Crystal & Space group & Case & Theory & Remark & Calculated band gap [eV] & experiment \\
\hline
Mn$_{3}$Co$_{2}$Ni$_{7}$ & P2/m, No. 10 & - & GGA-PBEsol & - & 0.0 & - \\
TiCr$_{3}$Fe$_{4}$S$_{8}$ & P-3m1, No. 164 & - & GGA-PBE & not the ground state; doubtful & 0.0 & - \\
BaSiN$_{2}$ & Cmce, No. 64 & - & GGA-PBE & - & 3.0 & band gap = 4.1 eV (powder, diffuse reflectance) \\
K$_{2}$Ag$_{4}$S$_{3}$ & C2/m, No. 12 & - & PBE0 & - & 1.6 & - \\
InScZnO$_{4}$ & R3m, No. 160 & - & GGA-PBEsol & - & 1.8 & - \\
BaSrZrRuO$_{6}$ & F-43m, No. 216 & - & GGA-PBE & - & 0.0 & - \\
Li$_{3}$PS$_{4}$ (lithium thiophosphate) & I-42m, No. 121 & - & r²SCAN & - & 3.2 & - \\
InCu3O2 & R-3m & (0001) surface, 9.8 Å film & WC & doubtful: the gap is so narrow that the bands may be crossed or inverted & 0.0 & - \\